Bi2 S2 Se1 [R-3m, no. 166]
functional: optB88-vdW
mean atomic volume: 27.6 Å³ per atom

Mg4TiSnO8 [P-1], -1.5% biaxial strain in the (001) plane
functional: DFT (PBEsol)
mean atomic volume: 11.9 Å³ per atom

Mo1 Ru1 [P-3m1, no. 164]
functional: SevenNet-l3i5 (machine-learned potential)
mean atomic volume: 15.2 Å³ per atom

C2 Fe1 Y2 [C2/m, no. 12], biaxially strained by +1.5% in the (001) plane
functional: DFT (PBEsol)
mean atomic volume: 15.4 Å³ per atom

La1 Li1 Se2 [R-3m, no. 166]
functional: DFT (PBEsol)
mean atomic volume: 24.9 Å³ per atom

anti-ThCr2Si2-type Gd2BiO2
functional: HSE06 hybrid DFT
mean atomic volume: 20.9 Å³ per atom

Al1 As1 In2 N2 [P3m1, no. 156], biaxially strained by -2% in the (0001) plane
functional: PET-OMat-S (machine-learned potential)
mean atomic volume: 17.6 Å³ per atom

I1 Sb1 Se1 [Pnma, no. 62], biaxially strained by +2.25% in the (001) plane
functional: rev-vdW-DF2
mean atomic volume: 32.9 Å³ per atom
experimental value: unstrained I1 Sb1 Se1 (Pnma): volume = 31.15 Å³/atom (diffraction)